compound	space group	system	method	remark	result	measured
HfPt2S6	R-3	2D sheet, 3L	PET-OMAD-S+D3(BJ) (machine-learned potential)	-	cleavage energy 0.73 J/m^2	-
Ga7AlSb8	Cm	Sn substituting for Ga (site 5 of 7), 1 in 21	r²SCAN	-	unit-cell edge length a 7.581 Å; unit-cell parameter b 4.373 Å; length of lattice vector c 28.48 Å; doped-site bond distance d_avg, averaged over the 4 nearest neighbours 2.840 Å; volumetric strain based on volume per atom 1.743 %	-
CuNbO3 (010) surface	P-1	4.5 Å thick	HSE	doubtful: it includes the strain energy of another functional's geometry	surface energy 0.47 J/m^2	-
KScRu2O6	Imm2	-	GGA-PBEsol	doubtful	enthalpy of formation -1.66 eV per atom	-
cobalt phosphoselenide (CoPSe)	P2_1/c	(100) surface, 11.1 Å thick	BEEF-vdW	-	E_vac − E_VBM 5.16 eV	-
MgCd3ZnTe5	R3m	-	r²SCAN	-	unit-cell edge length a 4.558 Å; length of lattice vector c 56.00 Å; density ρ 5.266 g/cm3; mean nearest-neighbour distance 2.768 Å; smallest interatomic separation 2.649 Å	-
Ag3InGa3 (0001) surface	P6_3/mmc	11.9 Å thick	r²SCAN	-	surface energy 0.52 J/m^2	-
rutile stannic oxide	-	Cu-on-Sn substitution (Cu(Sn)), 1 of 8 replaced	GGA-PBEsol	doubtful: the moment doesn't fit the electron count, so bands are partly filled on this k-mesh	calculated widest gap in the density of states around EF 0.658 eV; calculated HOMO-LUMO energy gap ΔEHL 0.000 eV	SnO2 (P42/mnm): band gap = 3.6 eV (n-type)
Nb3AlC2N2	P3m1	neutral C vacancy (site 1 of 2), 32-atom cell	HSE12	-	near-Fermi-level density of states (DOS, window half-width ≈ 0.4 eV) 0.252 states/eV per atom	-
Ag2GeS3	Cmc2_1	Bi-on-Ge substitution (Bi(Ge)), 1 of 6 replaced	SevenNet-l3i5 (machine-learned potential)	-	substitution energy 0.76 eV	-
SrZrPI	R3m	-	r²SCAN	-	volume 27.6 Å³ per atom	-
V5W2Cr	I4/mmm	Cu-on-Cr substitution (Cu(Cr)), 1 of 4 replaced	GGA-PBEsol	-	near-Fermi-level density of states (DOS, window half-width ≈ 0.4 eV) 1.045 states/eV per atom	-
RbSO4F	P-1	N substituting for O (site 4 of 4), 1 in 16	r²SCAN	-	unit-cell edge length a 5.507 Å; unit-cell parameter b 5.599 Å; length of lattice vector c 7.544 Å; average distance from the dopant atom to the nearest neighboring atom 1.381 Å; volumetric strain based on volume per atom 0.855 %	-
Sc2ZrAlC	P4/mmm	-	GAM	-	volume 17.9 Å³ per atom	-
stannite-type Cu2CdSnTe4	-	Au-on-Cd substitution (Au(Cd)), 1 of 4 replaced	r²SCAN	-	unit-cell edge length a 6.211 Å; length of lattice vector c 12.40 Å; doped-site bond distance d_avg, averaged over the 4 nearest neighbours 2.731 Å; volumetric strain based on volume per atom -1.165 %	-
FeCo3Al2	P4/mmm	Ir-on-Co substitution (Ir(Co)) (8-fold site), 1 of 12 replaced	MGGAC	-	near-Fermi-level density of states (DOS, window half-width ≈ 0.4 eV) 0.239 states/eV per atom; spin polarization P close to the Fermi level 26.63 %; total spin magnetic moment of the cell 21.39 Bohr magnetons; largest single-site spin moment (m_max) 3.041 Bohr magnetons	-
Sc2TeSe	R3m	-	OFR2	doubtful: it includes the strain energy of another functional's geometry	enthalpy of formation -1.50 eV per atom	-
magnesium metagermanate ilmenite	-	Cu-on-Mg substitution (Cu(Mg)), 1 of 8 replaced	HSE	doubtful	calculated widest gap in the density of states around EF 3.200 eV	undoped MgGeO3 (Pbca): optical gap = 5.68 eV (polycrystal, 295 K, diffuse reflectance)
Hf2ZrS4Se2	-	Sc substituting for Zr in a sheet, 1 in 4	HSE	doubtful: it includes the strain energy of another functional's geometry	substitution energy 0.77 eV	-
YRhGa	Pnma	-	HSE	-	near-Fermi-level density of states (DOS, window half-width ≈ 0.4 eV) 0.446 states/eV per atom	-
LaPdGe2	-	film, in (001) orientation,, ca. 9 Å thick, outermost lanthanum exchanged for lutetium	OFR2	-	WF 4.28 eV	-
In8P6AsSb	Amm2	neutral missing In atom (V(In)) (next to 1 As, 2 P and 1 Sb), supercell size: 32 atoms	MS0	-	calculated HOMO-LUMO energy gap ΔEHL 0.000 eV	-
CuTeSeCl	P2_1/c	2D sheet, 3L	MS1	-	E_vac − E_VBM 5.22 eV	-
C2A (Ca2Al2O5)	Ima2	Ag-on-Al substitution (Ag(Al)) (4-fold site), 1 of 8 replaced	SevenNet-0 (machine-learned potential)	-	substitution energy 8.32 eV	-
Sc6AlN7 (100) surface	C2/m	9.8 Å thick	HSE	-	conduction band minimum below the vacuum level 2.27 eV	-
mercuric selenide (HgSe)	Pmmn	(100) surface, 6.5 Å thick	GGA-PBEsol	-	conduction band minimum below the vacuum level 4.83 eV	-
Rb2YScS4 (11-20) surface	P-3m1	7.8 Å thick	LDA	-	calculated Eg 2.07 eV	-
ZrSn3Se8	P2/m	-	LDA	doubtful: it includes the strain energy of another functional's geometry	enthalpy of formation -0.53 eV per atom	-
Hf3Fe2In	P4/mmm	neutral missing In atom (V(In)), 24-atom cell, chemical potentials of the pure elements	r²SCAN	doubtful: it includes the strain energy of another functional's geometry	defect formation enthalpy ΔHf 2.48 eV	-
ScGaAl	P-6m2	W-on-Sc substitution (W(Sc)), 1 of 12 replaced	r²SCAN	-	unit-cell edge length a 4.332 Å; length of lattice vector c 3.213 Å; doped-site bond distance d_avg, averaged over the 14 nearest neighbours 2.984 Å; volumetric strain based on volume per atom -1.724 %	-
Hf4Ga2S	P-1	-	optB88-vdW	-	near-Fermi-level density of states (DOS, window half-width ≈ 0.4 eV) 0.609 states/eV per atom	-
Ti5Au2Al (100) surface	I4/mmm	10.0 Å thick	r2SCAN+SOC	doubtful: it includes the strain energy of another functional's geometry	surface energy 1.86 J/m^2	-